{"formula": "Nb₃Mn₈Al", "sg": "#156", "case": "-1% biaxial strain in the (0001) plane", "xc": "DFT-PBE", "(0001) out-of-plane strain [%]": 0.967}
{"formula": "ordered Hf₀.₅Ti₀.₅GeSi", "sg": "#5", "case": "+1.6% uniaxial strain along [001], other dimensions held", "xc": "DFT-PBE", "DOS within ~0.2 eV of EF [states/eV per atom]": 0.363, "E(ε) − E(0) [meV per atom]": 3.747, "uniaxial tensile stress (negative in compression) [GPa]": 4.646}
{"formula": "ordered W₀.₅Mo₀.₅N", "sg": "#187", "case": "+1% biaxial strain in the (0001) plane", "xc": "DFT-PBE", "lattice constant a [Å]": 2.901, "lattice parameter c [Å]": 5.732, "density [g/cc]": 12.23, "mean nearest-neighbour distance [Å]": 2.189, "shortest bond length from W to its first coordination sphere [Å]": 2.173, "longest center-to-vertex distance in the W coordination polyhedron [Å]": 2.173}
{"formula": "NbW₂", "sg": "#69", "case": "+0.8% biaxial strain in the (001) plane", "xc": "DFT-PBE", "atomic volume [Å3/atom]": 16.8}
{"formula": "Ba2ScTaO6", "sg": "Pmm2", "xc": "DFT-PBE", "remark": "doubtful", "directional harmonic mean hole mass ⟨1/mh*⟩⁻¹ [mₑ]": 1.703}
{"formula": "TiNbMo₂", "sg": "#44", "case": "-0.8% uniaxial strain along [100]", "xc": "DFT-PBEsol", "atomic volume [Å3/atom]": 15.8}
{"formula": "Hf2Ta3WC6", "sg": "Cm", "case": "+2% biaxial strain in the (001) plane", "xc": "DFT-PBE", "atomic volume [Å3/atom]": 11.8}
{"formula": "ordered Cd₀.₅Zn₀.₅Te", "sg": "#156", "case": "at 6 GPa", "xc": "PBE+D3+SOC", "effective mass of electrons [mₑ]": 0.11}
{"formula": "Al3GaO6", "sg": "R3", "case": "-1% biaxial strain in the (0001) plane", "xc": "PET-OMat-S (machine-learned potential)", "atomic volume [Å3/atom]": 8.9}
{"formula": "RbGdW₂O₈", "sg": "#15", "xc": "PBE+U", "atomic volume [Å3/atom]": 14.3, "expt.": "volume = 13.53 Å³/atom (293 K, diffraction)"}
{"formula": "CoAgCu₂", "sg": "#12", "case": "+1% biaxial strain in the (001) plane", "xc": "DFT-PBEsol", "magnetic moment [Bohr magnetons per atom]": 0.39}
{"formula": "Cd5SSe3Te", "sg": "Imm2", "xc": "DFT-PBE", "theoretical electronic band gap [eV]": 0.40}
{"formula": "SnHf₃O₈", "sg": "#156", "case": "+0.5% biaxial strain in the (0001) plane", "xc": "DFT (LDA)", "(0001) out-of-plane strain [%]": -0.694}
{"formula": "rock-salt aluminum arsenide", "xc": "RPBE", "theoretical electronic band gap [eV]": 0.00, "expt.": "AlAs (cubic, F-43m): band gap = 2.16 eV (indirect)"}
{"formula": "FeCoPt₂", "sg": "#65", "xc": "PET-OMat-S (machine-learned potential)", "K0 [GPa]": 136}
{"formula": "Cu", "sg": "Fm-3m", "case": "+1.6% uniaxial strain along [110], other dimensions held", "xc": "DFT (LDA)", "DOS within ~0.2 eV of EF [states/eV per atom]": 0.301, "mean Fermi velocity ⟨vF⟩ [10⁵ m/s]": 10.83}